Computed values

formula & space group & system & method & remark & result & observed \\
\hline
1T-PtS2 & - & zinc substitutional on platinum, on 1 of 9 sublattice sites & vdW-DF-cx & - & largest spin moment on one atom 0.000 μB & - \\
Cs2CaCl2I2 & I4/mmm & Te substituting for I, 1 in 10 & r2SCAN & doubtful & largest spin moment on one atom 0.662 μB & - \\
Co2AgAl2 & #160 & - & r2SCAN & - & largest spin moment on one atom 1.657 μB & - \\
TiTaO4 & #13 & (0 0 1) slab, 5.0 Å thin film & r2SCAN+rVV10 & - & largest spin moment on one atom 0.412 μB & - \\
Ag2Cr2TiSe6 & P-31m & (10-11) surface, 8.3 Å film & PBEsol & - & largest spin moment on one atom 2.790 μB & - \\
Hf2MoO6 & C2/m & - & PBEsol+U & - & largest spin moment on one atom 1.978 μB & - \\
PbCo2F6 & P-31m & - & B1WC & - & largest spin moment on one atom 2.739 μB & - \\
NiTe2V2O10 & #2 & - & PBEsol+SOC & - & largest spin moment on one atom 1.448 μB; largest orbital moment on one atom, in size 0.149 μB & - \\
CuSiO3 & #51 & - & rev-vdW-DF2 & not the ground state & largest spin moment on one atom 0.634 μB & - \\
MnCr2Se4 & P-1 & - & r2SCAN & - & largest spin moment on one atom 4.075 μB & - \\
LiLa4Ti3O12 & #2 & - & HSE06 & - & largest spin moment on one atom 0.651 μB & - \\
Ba4Ta2O9 & #176 & phosphorus substitutional on oxygen (4-fold site), on 1 of 18 sublattice sites & HSE06 & doubtful: differences from other cells or methods may come from unequal k-meshes, smearings or other settings & largest spin moment on one atom 0.513 μB & - \\
Ba2V3O9 & P21 & - & r2SCAN+D3(BJ)-ATM & - & largest spin moment on one atom 0.768 μB & - \\
TaNbVO6 & #8 & - & AK13 & - & largest spin moment on one atom 2.755 μB & - \\
Sr2MgRhO6 & #87 & - & HSE06 & not the ground state & largest spin moment on one atom 1.456 μB & - \\
scheelite-type HoVO4 & - & (0 0 1) slab, 11.1 Å thin film & PBEsol & - & largest spin moment on one atom 3.877 μB & - \\
Mg2IrInO6 & R3 & - & r2SCAN+rVV10 & not the ground state & largest spin moment on one atom 1.180 μB & - \\
RbCaBrI2 & #11 & selenium substitutional on bromine, on 1 of 6 sublattice sites & HISS & doubtful: the result may have an error that comes from the set-up or the analysis & largest spin moment on one atom 0.698 μB & - \\
defect antifluorite Li6CoO4 & - & - & PBEsol & - & largest spin moment on one atom 2.326 μB & - \\
Rb4CuSi2O7 & #2 & - & HLE16 & - & largest spin moment on one atom 0.414 μB & - \\
HfMoSn2Se8 & #12 & - & HSE12s & not the ground state & largest spin moment on one atom 1.650 μB & - \\
CuMgP2O7 & #15 & - & BEEF-vdW & - & largest spin moment on one atom 0.662 μB & - \\
GdCu4In & #216 & - & HSE06 & doubtful & largest spin moment on one atom 6.921 μB & ordered moment = 6.9 μB (for Gd, 2 K, hot-neutron powder diffraction) \\
Cu6CrO8 & Fm-3m & - & HSE06 & doubtful & largest spin moment on one atom 2.339 μB & - \\
NiGaO3 & - & (001) film, about 9 Å thick ({0001} on the underlying hexagonal axes) & r2SCAN & - & largest spin moment on one atom 1.642 μB & - \\
La2CoNiO6 & #148 & (11-20) slab, 10.9 Å thin film & HSE12s & doubtful: the run may have ended in a false, metastable or unconverged electronic or spin state & largest spin moment on one atom 1.838 μB & - \\
KFeAgF6 & #5 & (1 0 0) slab, 8.8 Å thin film & HSE12 & - & largest spin moment on one atom 4.371 μB & - \\
Cr2Se3 & P-31c & - & HSE06 & - & largest spin moment on one atom 3.208 μB & Cr2Se3 (R-3): ordered moment = 2.6 μB (for Cr, 6.5 K, quoted from the magnetic structure study of Adachi et al.) \\
Y2TiInN & #123 & - & HSE06 & - & largest spin moment on one atom 1.015 μB & - \\
SmSeO3Cl & #62 & (0 1 0) slab, 3.6 Å thin film & HSE06 & - & largest spin moment on one atom 4.880 μB & - \\
Zn17AgSe18 & #160 & - & PBEsol & doubtful & largest spin moment on one atom 0.028 μB & - \\
MoMnAs & #216 & (1 1 0) slab, 5.9 Å thin film & PBEsol+SOC & doubtful & largest spin moment on one atom 2.203 μB; largest orbital moment on one atom, in size 0.020 μB & - \\